First-principles data

- NbSnPtTe6 in R3, +2% biaxial strain in the (0001) plane, other dimensions held: r2SCAN+SOC density of states within about 0.2 eV of the Fermi level 0.421 states/eV per atom
- In3AgAu3Sb2 in #119, -3% (110) biaxial strain: PBEsol density of states within about 0.2 eV of the Fermi level 0.286 states/eV per atom, mean in-plane stress, positive in tension -2.111 GPa
- Zr3SSe2Te3 in #156, lattice fixed to that of Pt3SSe2Te3: LDA density of states within about 0.2 eV of the Fermi level 0.268 states/eV per atom
- Ca2MgHg4Ga3 in P-4m2: rMS-RPBEl density of states within about 0.2 eV of the Fermi level 0.374 states/eV per atom
- Zr3O in #182, +0.5% (0001) biaxial strain: TASK density of states within about 0.2 eV of the Fermi level 0.541 states/eV per atom
- PbNb2 in #139: MS0 density of states within about 0.2 eV of the Fermi level 0.415 states/eV per atom, mean Fermi velocity 4.659 10⁵ m/s
- TiNi6Al in Pmm2: LDA density of states within about 0.2 eV of the Fermi level 0.799 states/eV per atom
- Pb2SrAs2 in #164, lattice fixed to that of SrCa2As2: r2SCAN+D3(BJ) density of states within about 0.2 eV of the Fermi level 0.220 states/eV per atom
- SnFeY in #129, lattice fixed to that of YFeGe: LDA density of states within about 0.2 eV of the Fermi level 1.055 states/eV per atom, spin polarisation near the Fermi level -28.79 %, largest spin moment on one atom 0.360 μB
- Ga2Au2Sr in #129, at a pressure of 3 GPa: PBEsol density of states within about 0.2 eV of the Fermi level 0.428 states/eV per atom
- LiNi3 in #25: HSEsol density of states within about 0.2 eV of the Fermi level 0.274 states/eV per atom, spin polarisation near the Fermi level -25.54 %, largest spin moment on one atom 0.800 μB
- MnP-type MoAs in Pnma, +6.75% shear strain between [001] and [010]: WC density of states within about 0.2 eV of the Fermi level 0.598 states/eV per atom
- SrO4 in C2/c: r2SCAN density of states within about 0.2 eV of the Fermi level 0.998 states/eV per atom
- Hf2B3C in #44, under uniaxial strain of -1% in the [010] direction: r2SCAN density of states within about 0.2 eV of the Fermi level 0.275 states/eV per atom, energy relative to the unstrained cell 0.936 meV/atom, uniaxial stress, positive in tension -2.942 GPa
- Al2Mg6Sr in #123, +0.75% (001) biaxial strain: N12-SX density of states within about 0.2 eV of the Fermi level 0.301 states/eV per atom
- Ni7Ta in #225: mBEEF density of states within about 0.2 eV of the Fermi level 0.788 states/eV per atom, spin polarisation near the Fermi level -81.36 %, largest spin moment on one atom 1.023 μB
- Ge2SnC2 in #12: PBEsol (remark: doubtful: the k-mesh, or the interpolation on it, may be too coarse) density of states within about 0.2 eV of the Fermi level 0.284 states/eV per atom
- HgCd2Se3 in #139: PBEsol density of states within about 0.2 eV of the Fermi level 0.360 states/eV per atom
- rock-salt TiC in Fm-3m, +1% uniaxial strain along [110], other dimensions held: LAK density of states within about 0.2 eV of the Fermi level 0.119 states/eV per atom
- Mo7Hf in #123: r2SCAN density of states within about 0.2 eV of the Fermi level 0.492 states/eV per atom
- InCu4Cd in #216: PBEsol density of states within about 0.2 eV of the Fermi level 0.399 states/eV per atom
- Au3FeTi4 in #123: v2-sregTM density of states within about 0.2 eV of the Fermi level 1.113 states/eV per atom
- Hf2CN in #12: r2SCAN density of states within about 0.2 eV of the Fermi level 0.207 states/eV per atom
- ZrSc4N5 in #87, +1% (100) biaxial strain: AM05 density of states within about 0.2 eV of the Fermi level 0.147 states/eV per atom
- TaZr5Si4 in #83: LDA density of states within about 0.2 eV of the Fermi level 0.639 states/eV per atom
- SnPd2SrP in #107, +1.2% (001) biaxial strain: MS2 density of states within about 0.2 eV of the Fermi level 0.417 states/eV per atom
- RuSb in Pnma, +2.4% biaxial strain in the (010) plane: LDA density of states within about 0.2 eV of the Fermi level 0.859 states/eV per atom
- GaNi6Mn in #123: LDA density of states within about 0.2 eV of the Fermi level 1.255 states/eV per atom, spin polarisation near the Fermi level 9.51 %, largest spin moment on one atom 2.694 μB
- B20-type manganese monogermanide, +1% (111) biaxial strain: PBEsol density of states within about 0.2 eV of the Fermi level 0.638 states/eV per atom, spin polarisation near the Fermi level 6.69 %, largest spin moment on one atom 2.039 μB, energy relative to the unstrained cell 1.910 meV/atom, mean in-plane stress, positive in tension 2.627 GPa; vs observed: unstrained MnGe (B20 cubic, P213): ordered moment 1.83 μB (for Mn, 10 K, neutron powder diffraction)
- WVCN in #156, under uniaxial strain of -1.6% in the [1-100] direction: LDA density of states within about 0.2 eV of the Fermi level 0.552 states/eV per atom
- InNi2PdSb in #156: HISS+SOC density of states within about 0.2 eV of the Fermi level 0.354 states/eV per atom
- Heusler GaCo2Ti: AM05+SOC density of states within about 0.2 eV of the Fermi level 0.569 states/eV per atom, largest spin moment on one atom 0.546 μB, largest orbital moment on one atom, in size 0.015 μB